Simulation summary

PBEsol+SOC predicts that Zr₂Sb (I4/mmm) has a ħω_p of 3.6 eV, a r.m.s. band velocity at the Fermi level of 0.35 ×10⁶ m/s, a logarithmic average phonon frequency ω_log of 14 meV, a ħω̄_2 of 18 meV, an Eliashberg function moment 2∫ω α²F(ω) dω of 180 meV² and an energy below which phonons contribute 50% of the EPC constant λ of 16 meV.
r2SCAN gives ordered BaZr₀.₅Ti₀.₅N₂ (P4mm) an average phonon frequency of the Ba atoms of 95 cm^-1, an average phonon frequency of the Zr atoms of 237 cm^-1, an average phonon frequency of the Ti atoms of 320 cm^-1 and an average phonon frequency of the N atoms of 429 cm^-1.
r2SCAN gives monoclinic Nb₁₂WO₃₃ an atomic volume of 13.9 Å3/atom.
r²SCAN+SOC gives mobile holes (h⁺) in SrYCuTe₂Se (Cmcm) (remark: The undoped crystal's own electrons and holes change the coefficient by 10 μV/K or more up to 10¹⁸ per cm³ at 900 K, and the second set's often at heavier doping and lower temperature too. Those values hang on the gap, and on giving electrons and holes the same relaxation time. r2SCAN usually makes a gap too narrow. HSE06 gives these bands a gap of 1.10 eV) a S at carrier concentration 1e+18 cm⁻³ and T = 300 K of 406 uV/K, a S at carrier concentration 1e+19 cm⁻³ and T = 300 K of 224 uV/K, a S at carrier concentration 1e+20 cm⁻³ and T = 300 K of 103 uV/K and a S at carrier concentration 1e+21 cm⁻³ and T = 300 K of 28 uV/K.
r2SCAN gives SmScO3 (Pnma) a square root of the a-axis mean-square displacement of Sm at 298 K of 0.064 Å, a root-mean-square displacement of samarium atoms along b at 298 K of 0.074 Å, a u_rms of Sm along c at 298 K of 0.070 Å, a square root of the a-axis mean-square displacement of Sc at 298 K of 0.061 Å, a root-mean-square displacement of scandium atoms along b at 298 K of 0.062 Å and a u_rms of Sc along c at 298 K of 0.062 Å.
r2SCAN gives MgAl(HPO₄)(PO₄)·2H₂O (P2₁) (remark: without LO-TO splitting) a highest Γ-point phonon frequency of 3754 cm^-1.
r2SCAN gives InVO4 (Cmcm) a Fröhlich-model mass m* of valence-band holes of 1.5 m_e and a Frohlich mass (electron) of 3.5 m_e.
r²SCAN+rVV10 gives KNdGeS₄ (P2₁) a square root of the a-axis mean-square displacement of K at 298 K of 0.174 Å, a root-mean-square displacement of potassium atoms along b at 298 K of 0.185 Å, a u_rms of K along c at 298 K of 0.127 Å, a square root of the a-axis mean-square displacement of Nd at 298 K of 0.098 Å, a root-mean-square displacement of neodymium atoms along b at 298 K of 0.110 Å and a u_rms of Nd along c at 298 K of 0.110 Å.
r2SCAN predicts that titanium digermanide (P6₂22) has a zero-point lattice expansion ΔV/V of 0.53 % of volume, an average atomic volume at 300 K of 15.99 Å3/atom, a ρ(300 K) of 6.68 g cm⁻³, a bulk modulus without zero-point or thermal effects of 124 GPa, a bulk modulus of elasticity at 0 K of 121 GPa and a bulk modulus of elasticity at 300 K of 118 GPa. Experiment gives TiGe2 (Fddd) a volume of 15.97 Å³/atom (diffraction). Experiment gives TiGe2 (TiSi2 type, Fddd) a density of 6.69 g/cm³ (X-ray).
r2SCAN predicts that GdPd2Si2 (I4/mmm) has a one-dimensional r.m.s. amplitude of vibration of gadolinium atoms at 0 K of 0.034 Å, a one-dimensional r.m.s. amplitude of vibration of palladium atoms at 0 K of 0.038 Å and a one-dimensional r.m.s. amplitude of vibration of silicon atoms at 0 K of 0.048 Å.
r2SCAN predicts that Na₅Zr₂F₁₃ (C2/m) has an ε_inf of 2.05, a vibrational part of the static dielectric constant of 4.57, a refractive index n of 1.43, a linear birefringence of 0.010, a sub-bandgap reflectance of 0.032 and an electronic contribution to the polarizability of 16.4 Å³ per formula unit.
r2SCAN gives Sc₂InS₄ (Fd3̄m) (remark: without LO-TO splitting) a highest Γ-point phonon frequency of 329 cm^-1.